1. Nb2Ru3Mo4 (space group P-3m1): r2SCAN meta-GGA volume 15.5 Å³/atom
2. chalcopyrite CuInS$_2$ (space group I-42d, No. 122), uniaxial strain ∥ [100]: +3%: PET-MAD-S 1.6 (machine-learned potential) volume 21.3 Å³/atom [experiment: unstrained CuInS2 (I-42d): volume 21.22 Å³/atom (diffraction)]